* D019 trititanium aluminide, -1% (11-20) biaxial strain: HSE06 energy relative to the unstrained cell 2.029 meV/atom, mean in-plane stress, positive in tension -2.028 GPa
* orthorhombic Ba4Pd (No. 43): SG4 calculated band gap 0.00 eV
* Si3C2Sn (P3m1): MACE-MPA-0 (machine-learned potential) lowest optical phonon at the zone centre (negative if imaginary) 51.88 cm⁻¹
* orthorhombic KNa4Cl5 (No. 71): PBEsol shear modulus (Hill average) 13.42 GPa, Young's modulus (Hill average) 33.84 GPa, Poisson's ratio (Hill average) 0.261, longitudinal speed of sound in a polycrystal 4.388 km/s, transverse speed of sound in a polycrystal 2.496 km/s
* cubic Ag4HF3 (No. 221): WC hole mass (harmonic mean over directions) 0.529 m_e
* Ag2FeSnS4 (Fmm2), +1% biaxial strain in the (001) plane: HSEsol net moment 0.00 μB/atom
* tetragonal Mn2Ni2PdCu (No. 107): PBEsol volume 12.3 Å³/atom
* rhombohedral Mg2La2Pt3 (No. 166): PET-OMat-S (machine-learned potential) (remark: without LO-TO splitting) top optical phonon 274 cm-1
* rhombohedral SnSi8C (No. 160), -2.4% uniaxial strain parallel to [11-20]: r2SCAN mean transverse strain 0.581 %
* monoclinic Ga4NP2Sb (No. 6): PET-MAD-S 1.6 (machine-learned potential) elastic Debye temperature 352.4 K
* Hf3PtSe8 (P1), P1 order: BEEF-vdW (remark: doubtful: the gap is so narrow that the bands may be inverted) hole mass (harmonic mean over directions) 0.439 m_e
* Ti4TaSi5 (P4/mmm): PBEsol volume 14.4 Å³/atom
* rhombohedral HfNbZrS6 (No. 146): LDA (remark: doubtful: it includes the strain energy of another functional's geometry) energy of formation -1.46 eV/atom
* IrPO2F6 (Cmmm): HSE06+D3 volume 13.5 Å³/atom
* tetragonal Ti4CrMoFe2 (No. 123): LAK (remark: doubtful: the cells may be in different spin or electronic states, so their differences needn't come from the stated change) density of states within about 0.2 eV of the Fermi level 1.000 states/eV per atom
* orthorhombic YZn4Ga2 (No. 65), under an applied pressure of 5 GPa: r2SCAN elastic Debye temperature 355.1 K
* CePt4In (F-43m), +2% biaxial strain in the (001) plane: rev-vdW-DF2 (remark: doubtful: the smearing may have much effect on the result) density of states within about 0.2 eV of the Fermi level 1.144 states/eV per atom
* EuGe2-type barium disilicide, +0.8% uniaxial strain parallel to [11-20]: r2SCAN lattice constant a 4.053 Å, lattice constant c 5.366 Å, density 4.186 g/cm³, mean distance to the nearest neighbour 2.729 Å, shortest distance from Si to its first shell of neighbours 2.438 Å, longest distance from Si to its first shell of neighbours 2.447 Å; vs experiment: BaSi2 (high-pressure form, EuGe2 type, P-3m1): a = 4.047, c = 5.33 Å (X-ray diffraction), density = 4.26 g/cm³
* monoclinic MoCu3RuNi3 (No. 8): vdW-DF-cx density of states within about 0.4 eV of the Fermi level 1.001 states/eV per atom
* cubic MnRuFeAl (No. 216): PBEsol (remark: not the ground state) elastic Debye temperature 571.1 K
* Y2Ga2Ge2N (I4/mmm): r2SCAN lattice constant a 4.267 Å, lattice constant c 14.45 Å, density 6.012 g/cm³, mean distance to the nearest neighbour 2.383 Å, shortest distance from Y to its first shell of neighbours 2.288 Å, longest distance from Y to its first shell of neighbours 2.288 Å
* monoclinic NbWTe4 (No. 8): LAK (remark: doubtful: it includes the strain energy of another functional's geometry) energy of formation -0.19 eV/atom
* TaNbPd6 (P-6m2): PET-OMat-S (machine-learned potential) volume 15.6 Å³/atom
* monoclinic Ca3Mn2N4 (No. 12), ferromagnetic (010) sheets with alternating magnetization: WC (remark: doubtful: it includes the strain energy of another functional's geometry) energy relative to the ferromagnetic start -9.90 meV per Mn atom
* SrCaTeO5 (Cm): PBEsol calculated smallest direct gap 2.771 eV
* Ni5AlSe2 (I4/mmm), +2.25% biaxial strain in the (001) plane: r²SCAN+D3(BJ) reflectance at 589 nm 56.27 %, refractive index at 589 nm 2.762, extinction coefficient at 589 nm 3.334, refractive index at 193 nm 1.709, extinction coefficient at 193 nm 1.523
* hexagonal Y3Ir2AgIn3 (No. 189), under an applied pressure of 4 GPa: optB88-vdW density of states within about 0.2 eV of the Fermi level 0.652 states/eV per atom
* trigonal NbMo3Se7Te (No. 156), +2% (0001) biaxial strain: r²SCAN+D3(BJ) volume 22.1 Å³/atom
* tetragonal Fe6GaAl (No. 123): rMS-RPBEl energy of formation -0.21 eV/atom
* tetragonal HfZr2Li3 (No. 139): PET-OMAD-S (machine-learned potential) elastic constant C11 105.9 GPa, elastic constant C12 19.39 GPa, elastic constant C13 63.62 GPa, elastic constant C33 61.00 GPa, elastic constant C44 43.67 GPa
* triclinic C9H9ClN2O2 (No. 2): r²SCAN+D3(BJ) lattice constant a 6.950 Å, lattice constant b 7.283 Å, lattice constant c 9.359 Å, density 1.595 g/cm³, mean distance to the nearest neighbour 1.197 Å, shortest distance from Cl to its first shell of neighbours 1.747 Å; vs experiment: a = 7.162, b = 7.417, c = 9.469 Å (298 K, X-ray diffraction, on the paper's own axes)
* triclinic MgLiCuSnSTe3 (No. 1): PBEsol volume 27.8 Å³/atom